Within GGA-PBEsol, Ru2GeSi (P4/mmm) ((110)-plane biaxial strain: +2%, cell clamped out of plane) (remark: doubtful) is found to have a Fermi-surface average of vF of 7.589 10⁵ m/s. LiAu2 (Cmmm) was studied in GGA-PBEsol, where its electronic density of states near the Fermi level (within about 0.4 eV) equals 0.254 states/eV per atom and its frequency of the highest optical mode at Γ in the computed cell equals 389.1 cm-1. TaNb4N5 (P-6m2) was studied in GGA-PBEsol (remark: doubtful), where its electronic density of states near the Fermi level (within about 0.2 eV) equals 0.101 states/eV per atom. Al3PAsSb (Cm) was studied in GW (G0W0@PBE), where its calculated minimum direct energy gap equals 1.482 eV. Li4CaSe2I2 (P4/mmm) was studied in PBE+SOC (remark: doubtful: it includes the strain energy of another functional's geometry), where its enthalpy of formation equals -1.34 eV per atom. Within r2SCAN meta-GGA, HfVN2 (P4/mmm) ([100] axis strained uniaxially by -3.6%) (remark: not the ground state) is found to have a magnetic moment of 0.53 μB per atom. gray selenium (Se) was studied in PBE+D3(BJ), where its ΔE relative to P3121 equals 0.00 meV atom⁻¹. A 2D sheet of HfTiSe2Te2 was studied in GGA-PBE (remark: doubtful), where its electronic density of states near the Fermi level (within about 0.2 eV) equals 0.283 states/eV per atom. Within rigid-ion Morse (force field), GeSiO4 (C2) (-1.6% (001) biaxial strain) is found to have a volume of 16.9 A^3/atom. Within MS2, WTiO4 (Pmn21) (-1% (001) biaxial strain) is found to have a calculated electronic band gap of 0.00 eV. B-Nb2O5 (uniaxial strain ∥ [100]: -1.5%, transverse dimensions constant) was studied in GGA-PBEsol, where its CBM effective mass equals 1.26 mₑ. In the lab, unstrained Nb2O5 (phase not stated) shows an electron mass of 3 m_e (density-of-states). Within GGA-PBE, Zn4SeTe3 (I-42m) is found to have a CBM effective mass of 0.09 mₑ. Al2O3 (R3m) was studied in SevenNet-0 (machine-learned potential) (remark: without LO-TO splitting), where its highest Γ-point phonon frequency equals 776 cm-1. In the lab, Al2O3 (corundum, R-3c) shows a highest zone-centre phonon of 751 cm⁻¹ (ceramic, Raman backscattering). RbInTe2 (I4/mcm) was studied in GGA-PBE, where its volume equals 38.6 A^3/atom. ZnGeO2 (P4mm) was studied in DFT-LDA, where its CBM effective mass equals 0.99 mₑ. Within GGA-PBE, LiFeC2O6 (R32) ([0001] axis strained uniaxially by +0.75%) is found to have a unit-cell edge length a of 4.630 Å, a lattice constant c of 16.36 Å, a density of 2.998 g/cm³, a mean nearest-neighbour distance of 1.470 Å, a d_min(C–first shell) of 1.296 Å and a largest C–ligand distance in the first coordination shell of 1.296 Å. Ge4SSe3 (Pm) (+1% (001) biaxial strain) was studied in GLLB-SC, where its calculated electronic band gap equals 1.71 eV. As measured, GeS0.25Se0.75 (alloy, Pnma) has a band gap of 1.27 eV (nanostructure, diffuse reflectance). W2Rh3Co3 (Amm2) ([001] axis strained uniaxially by +2%) was studied in GGA-PBEsol, where its unit-cell edge length a equals 4.187 Å, its cell length b equals 5.267 Å, its lattice constant c equals 9.268 Å, its density equals 13.87 g/cm³, its mean nearest-neighbour distance equals 2.568 Å and its d_min(Co–first shell) equals 2.542 Å. Within PET-OMAD-S (machine-learned potential), ZrNb2N3 (P-62m) is found to have an enthalpy of formation of -1.54 eV per atom. Within PBE0, Sr2PbTiO6 (P4mm) is found to have a calculated electronic band gap of 2.64 eV. Within SevenNet-l3i5 (machine-learned potential), Sc2InGaO6 (P-3m1) is found to have a VRH shear modulus G of 42.26 GPa, an isotropic Young's modulus in the Voigt–Reuss–Hill (VRH) scheme of 116.1 GPa, a C11 of 223.7 GPa, a C12 of 181.2 GPa, a C13 of 82.55 GPa and a C33 of 247.5 GPa. Within PBEsol+D3(BJ), GeC (P3m1) (-1.5% (0001) biaxial strain) is found to have a CBM effective mass of 0.74 mₑ. Within GGA-PBEsol, CsBr (Fm-3m) (in the unit cell of RbBr) is found to have a mean nearest-neighbour distance of 3.422 Å and an average distance from the Cs site to its 6 nearest neighbors of 3.422 Å. Within GGA-PBE, In3La (Pm-3m) (remark: doubtful) is found to have a Fermi-surface average of vF of 5.592 10⁵ m/s.